Simulation summary

Q: What does PBE give for W3VO8 (space group Cmmm) (remark: doubtful)?
A: The formation enthalpy is -2.02 eV atom⁻¹.

Q: What does PBEsol give for monoclinic TaW$_{2}$CuAl$_{7}$ (space group Cm)?
A: The average W-site bond length (12 nearest neighbors) is 2.760 Å.

Task: estimate the PW91 result for trigonal sulfur (space group P3$_{2}$21) (4.5 GPa).
Answer: calculated lowest direct bandgap 1.340 eV

Task: estimate the Stillinger-Weber (force field) result for tetragonal CdZn$_{2}$S$_{3}$ (space group I-4m2) (-1% isotropic strain within the (001) plane).
Answer: V/N 21.1 A^3/atom

Q: What does PBEsol give for bcc copper?
A: The density of states within about 0.2 eV of the Fermi energy is 0.307 states/eV per atom, the mean Fermi speed is 10.85 10⁵ m/s and the total energy with respect to the face-centered cubic phase is 39.66 meV atom⁻¹.

Q: What does RPBE give for a free-standing 2D crystal of Sn$_{3}$ICl$_{5}$?
A: The hole conductivity effective mass (directional harmonic mean) is 1.923 m_e.

Task: estimate the PBE result for a free-standing 2D crystal of Sb$_{2}$SeTe$_{2}$ (+3% uniaxial strain along the shortest lattice vector).
Answer: hole conductivity effective mass (directional harmonic mean) 0.401 m_e, ΔE vs. the undeformed cell 5.054 meV atom⁻¹ and 2D uniaxial stress σ (positive in tension) 1.736 N/m

Q: What does SevenNet-0 (machine-learned potential) give for BaSrTiNbO6 (space group F-43m)?
A: The bulk modulus is 158 GPa.

Task: estimate the PET-OMAD-S (machine-learned potential) result for orthorhombic WNbSi$_{4}$ (space group Cmme) (remark: without LO-TO splitting).
Answer: ω$_{max}$(Γ) 386 cm^-1

Experiment gives GaF3 (R-3c) a band gap of 9.8 eV.
Q: What does PBEsol give for rhombohedral gallium fluoride?
A: The calculated lowest direct bandgap is 4.661 eV.

In experiments on unstrained AlN (adamantine, P63mc), the band gap is 6.2 eV (300 K).
Task: estimate the PBE+D2 result for aluminum nitride (under uniaxial strain of -2% in the [0001] direction).
Answer: calculated lowest direct bandgap 4.108 eV

Task: estimate the LDA result for trigonal YScAlN$_{3}$ (space group P3m1) (remark: without LO-TO splitting).
Answer: ω$_{max}$(Γ) 672 cm^-1

Task: estimate the PET-OMat-S (machine-learned potential) result for a free-standing 2D crystal of TiVTe$_{4}$.
Answer: formation enthalpy -0.51 eV atom⁻¹

Task: estimate the r²SCAN+D3(BJ) result for trigonal BeZnSeTe (space group P3m1) (-0.75% isotropic strain within the (0001) plane).
Answer: calculated lowest direct bandgap 1.834 eV

Task: estimate the GW (G0W0@LDA) result for tetragonal lithium tetrabromoaluminate (space group P-4m2).
Answer: calculated E$_{gap}$ 1.64 eV

Task: estimate the PBEsol result for orthorhombic ordered Si$_{0.5}$Ge$_{0.5}$ (space group Pmma) (6 GPa).
Answer: lowest zone-center optical phonon frequency (negative if imaginary) 76.86 cm^-1

When unstrained ScPb2NbO6 (alloy, Pm-3m) is measured, the band gap is 3.2 eV (optical absorption edge).
Q: What does PBE give for orthorhombic ScPb$_{2}$NbO$_{6}$ (space group Amm2) ((100) in-plane biaxial strain of +2%, no out-of-plane cell relaxation)?
A: The calculated lowest direct bandgap is 2.913 eV.

Q: What does PBEsol give for trigonal MgZn$_{2}$Se$_{3}$ (space group P3m1)?
A: The effective mass of electrons is 0.11 m_e.

Task: estimate the PET-MAD-S 1.6+D3(BJ) (machine-learned potential) result for cubic ordered NaI$_{0.75}$Cl$_{0.25}$ (space group Pm-3m) (remark: without LO-TO splitting).
Answer: ω$_{max}$(Γ) 171 cm^-1

Task: estimate the PBEsol result for a free-standing 2D crystal of tin monoxide (same cell size and shape as PbO).
Answer: effective mass of electrons 0.47 m_e

Q: What does MACE-MPA-0 (machine-learned potential) give for orthorhombic TaNb$_{2}$CN$_{2}$ (space group Immm) (-1.5% isotropic strain within the (001) plane)?
A: The ΔE vs. the undeformed cell is 5.810 meV atom⁻¹ and the ⟨σ$_{∥}$⟩ (tension positive) is -5.731 GPa.

Task: estimate the PET-OMAD-S (machine-learned potential) result for hexagonal In$_{3}$La$_{3}$TlGa$_{2}$ (space group P-6) (remark: without LO-TO splitting).
Answer: ω$_{max}$(Γ) 200 cm^-1

Task: estimate the LDA (VWN) result for orthorhombic In$_{2}$O$_{2}$ClBr (space group Pmm2).
Answer: effective mass of electrons 0.27 m_e

Q: What does PET-OMat-S (machine-learned potential) give for cubic TaCd$_{3}$ (space group Pm-3m) (-1% isotropic strain within the (001) plane)?
A: The V/N is 19.7 A^3/atom.

Q: What does AM05 give for monoclinic RhCoCuNi (space group C2)?
A: The net magnetic moment μ is 0.80 Bohr magnetons per atom.

Q: What does SCAN give for ZrW4N5 (space group I4/m)?
A: The calculated E$_{gap}$ is 0.00 eV.

Task: estimate the PET-OMAD-S (machine-learned potential) result for hexagonal LaPt$_{5}$ (space group P6/mmm) (under uniaxial strain of +1.6% in the [1-100] direction).
Answer: ΔE vs. the undeformed cell 2.471 meV atom⁻¹ and tension-positive uniaxial stress 2.593 GPa

Q: What does HSEsol give for rhombohedral Na$_{3}$CuI$_{4}$ (space group R-3m) (0.5 GPa)?
A: The calculated E$_{gap}$ is 3.29 eV.

Task: estimate the PBE result for rhombohedral ordered In$_{0.75}$Al$_{0.25}$As (space group R3m).
Answer: V/N 28.0 A^3/atom

Q: What does PBEsol give for hexagonal ordered Pd$_{2}$Ge$_{0.5}$Si$_{0.5}$ (space group P-6m2) (remark: doubtful: it includes the strain energy of another functional's geometry)?
A: The formation enthalpy is -0.50 eV atom⁻¹.

Q: What does r²SCANh give for rhombohedral Ga$_{2}$InB$_{3}$N$_{6}$ (space group R3) (3 GPa)?
A: The calculated E$_{gap}$ is 2.94 eV.

When unstrained AlP (F-43m) is measured, the band gap is 2.45 eV (300 K, indirect).
Task: estimate the PBE result for zinc-blende aluminum phosphide (space group F-43m) (same cell size and shape as GaP).
Answer: calculated E$_{gap}$ 1.58 eV